First-principles data

Ni7Ge [Fm-3m] by r²SCAN+rVV10 => atomic volume 10.7 Å³ per atom
InAl2NP2 [I-4m2, no. 119] by mTASK => average electron effective mass 0.16 m_e
CaF2-type platinum dialuminide by DFT (LDA) (remark: doubtful) => electronic density of states near the Fermi level (within about 0.4 eV) 0.340 states/eV per atom
KNa2YCl6 [R3] by DFT-PBEsol => atomic volume 27.9 Å³ per atom
LaMg6In2 [P4/mmm, no. 123] by hybrid DFT (HSE06) => wavenumber of the lowest-lying optical phonon at the Brillouin zone centre (negative if imaginary) 58.45 cm^-1
MgGaTlSe2Te2 [C2, no. 5], [001]–[010] shear strain: +1.5% by r²SCAN+SOC => theoretical electronic band gap 0.74 eV
NiSe6I2 [P-1, no. 2] by r²SCAN+rVV10 => ρ_calc 5.231 g cm⁻³, nearest-neighbor distance averaged over all atoms 2.361 angstrom, a-axis length 4.407 angstrom, lattice constant b 7.683 angstrom, lattice parameter c 8.286 angstrom, average distance from I to the nearest atom 2.516 angstrom
Sc4Ru3Ir [Im-3m, no. 229] by PET-OMAD-S (machine-learned potential) => ΔEf -0.65 eV atom⁻¹
AlTaO4 (aluminum orthotantalate) [F-43m, no. 216] by DFT (r2SCAN) => atomic volume 23.6 Å³ per atom [experiment: AlTaO4 (C2/m): volume = 11.73 Å³/atom (diffraction)]
Cu3Ge (tricopper germanide) [Pm-3m, no. 221] by HSE12s => electronic density of states near the Fermi level (within about 0.2 eV) 0.236 states/eV per atom, mean Fermi velocity ⟨vF⟩ 13.16 10⁵ m/s
CaZnPN [P4/nmm, no. 129], using the CaNiPN cell parameters by hybrid DFT (HSE06) => electronic density of states near the Fermi level (within about 0.2 eV) 0.091 states/eV per atom
ZrNb5 [Cmmm, no. 65], at 7.5 gigapascals by DFT (r2SCAN) => electronic density of states near the Fermi level (within about 0.2 eV) 1.429 states/eV per atom
Hf2TiNbN4 [P3m1, no. 156] by DFT-PBEsol => bulk elastic modulus 292 GPa
Ga3InAsSb2P [Pm, no. 6] by r²SCAN+SOC => atomic volume 26.4 Å³ per atom
FeIr2Rh [I-4m2], at 4 GPa by LAK => electronic density of states near the Fermi level (within about 0.2 eV) 0.646 states/eV per atom, mean Fermi velocity ⟨vF⟩ 4.095 10⁵ m/s, spin polarization near the Fermi level 2.37 %, largest on-site spin moment 3.325 Bohr magnetons
Cd2ZnTe3 [Imm2, no. 44] by DFT (r2SCAN) => a-axis length 4.516 angstrom, lattice constant b 13.59 angstrom, lattice parameter c 6.430 angstrom, ρ_calc 5.666 g cm⁻³, nearest-neighbor distance averaged over all atoms 2.714 angstrom